* WPdNi4 in F-43m: GGA-PBEsol energy of formation -0.1 eV/atom
* CsSnTeS2 in P1: PET-OMat-S (machine-learned potential) energy of formation -0.6 eV/atom
* BiScF6 in R-3: HSE energy of formation -3.3 eV/atom
* CsICl2 in P63/mmc: GGA-PBEsol energy of formation -1.2 eV/atom; vs expt.: CsICl2 (R-3m): formation enthalpy -511 kJ/mol (powder, reaction calorimetry with aqueous silver nitrate)
* Au2AgZn4 in R-3m: DFT-LDA (remark: doubtful: it includes the strain energy of another functional's geometry) energy of formation -0.1 eV/atom
* NaLiZnSe2 in P3m1: MACE-MPA-0 (machine-learned potential) energy of formation -1.0 eV/atom
* BaPb2F6 in Immm: N12 (remark: doubtful: it includes the strain energy of another functional's geometry) energy of formation -3.0 eV/atom
* Cu2In2B in Immm: r2SCAN+SOC (remark: doubtful: it includes the strain energy of another functional's geometry) energy of formation 0.4 eV/atom